First-principles data

Task: estimate the optB86b-vdW result for Pd2Mo in I4/mmm, no. 139.
Answer: electronic DOS in a window of about ±0.2 eV centered on the Fermi energy 0.915 states/eV per atom and average Fermi velocity 1.997 10⁵ m/s

Task: estimate the QSGW result for RuNaF6 in P312, no. 149.
Answer: theoretical bandgap energy 7.3 eV

Task: estimate the r²SCAN result for AgRhS2 in P-3m1 (on the lattice of NaRhS2).
Answer: average nearest-neighbor distance 2.521 Å and average Ag-site bond length (8 nearest neighbors) 2.926 Å

Q: What does PET-MAD-S 1.6 (machine-learned potential) give for MgK2GeSe4 in I-42m, no. 121?
A: The volume per atom is 27 Å3/atom.

Q: What does GFN1-xTB (tight binding) give for In5NP2As2 in R3m, no. 160 (remark: without LO-TO splitting)?
A: The highest Γ-point phonon frequency is 442 cm-1.

Q: What does r2SCAN+D3(BJ) give for AgCsF5 in C2/m, no. 12 (on the lattice of FrAgF5)?
A: The electronic DOS in a window of about ±0.2 eV centered on the Fermi energy is 0.074 states/eV per atom.

Q: What does HSE give for Lu2Rh2Sb in Immm?
A: The electronic DOS in a window of about ±0.2 eV centered on the Fermi energy is 0.271 states/eV per atom.

Task: estimate the HSE12 result for LiCsTe in P-6m2, no. 187.
Answer: theoretical bandgap energy 3.1 eV

Q: What does AM05 give for AlInTlAgF6 in F-43m, no. 216?
A: The volume per atom is 15 Å3/atom.

Task: estimate the GGA-PBEsol result for VRuIrPt in Pmmm.
Answer: formation energy -0.4 eV atom⁻¹

Q: What does r²SCAN give for HfGe3O8 in C2/m, no. 12?
A: The frequency of the lowest Γ-point optical mode (negative values denote imaginary frequencies) is 79.24 cm-1, the average κL at 300 K is 12.16 W/m·K and the κl,avg (300 K, no isotope scattering) is 12.37 W/m·K.

Q: What does GGA-PBEsol give for CsNaZnO2 in C2/c?
A: The frequency of the lowest Γ-point optical mode (negative values denote imaginary frequencies) is 50.29 cm-1, the orientationally averaged electronic relative permittivity εr,∞ is 3.848 and the orientationally averaged refractive index in the long-wavelength limit is 1.962.

Task: estimate the r2SCAN+rVV10 result for NiCo2Sn2 in P3m1.
Answer: volume per atom 15 Å3/atom

Task: estimate the HSE result for TaW2Ru in C2/m.
Answer: frequency of the lowest Γ-point optical mode (negative values denote imaginary frequencies) 50.85 cm-1

Task: estimate the r2SCAN+SOC result for TlKI2 in R3m, no. 160 (+4.5% uniaxial strain along [11-20]).
Answer: theoretical bandgap energy 2.9 eV

Task: estimate the HSE result for MgZnPb2As4 in I-4.
Answer: volume per atom 28 Å3/atom

Task: estimate the HSE result for LuOH in R-3m, no. 166.
Answer: lattice parameter a 3.683 Å, c lattice constant 18.10 Å, crystal density 8.996 g/cm³, average nearest-neighbor distance 2.202 Å and average bond length from H to its 10 closest atoms 2.448 Å

Q: What does HSE give for AlZnScO4 in R3m, no. 160?
A: The theoretical Eg^dir is 5.098 eV.

Task: estimate the HSE result for ZnMoO4 in P2/c.
Answer: theoretical bandgap energy 3.5 eV
When ZnMoO4 (P2/c) is measured, the band gap is 3.17 eV (powder, diffuse reflectance).

Task: estimate the PET-OMat-S (machine-learned potential) result for AuAg2 in I4/mmm, no. 139 (on the lattice of Pd2Au).
Answer: frequency of the lowest Γ-point optical mode (negative values denote imaginary frequencies) 95.34 cm-1

Q: What does PBE0-1/3+SOC give for CsAuF6 in R-3m?
A: The theoretical Eg^dir is 6.487 eV.

Q: What does r2SCAN+SOC give for AlAg2 in C2/m, no. 12?
A: The electronic DOS in a window of about ±0.2 eV centered on the Fermi energy is 0.281 states/eV per atom.

Q: What does r²SCAN give for w-BN in P63mc, no. 186 (+1% biaxial strain in the (11-20) plane)?
A: The lattice parameter a is 2.564 Å, the c lattice constant is 4.254 Å, the crystal density is 3.422 g/cm³, the average nearest-neighbor distance is 1.566 Å, the smallest first-neighbour distance of nitrogen is 1.566 Å and the largest N–ligand distance in the first coordination shell is 1.594 Å.
Experimentally, unstrained BN (w-BN, P63mc) has a = 2.55, c = 4.213 Å (298 K, X-ray structural analysis). Experimentally, unstrained BN (wurtzite, P63mc) has a density of 3.48 g/cm³ (300 K).

Q: What does vdW-DF3-opt1 give for Ga2SrSe2Te2 in Cccm, no. 66?
A: The volume per atom is 29 Å3/atom.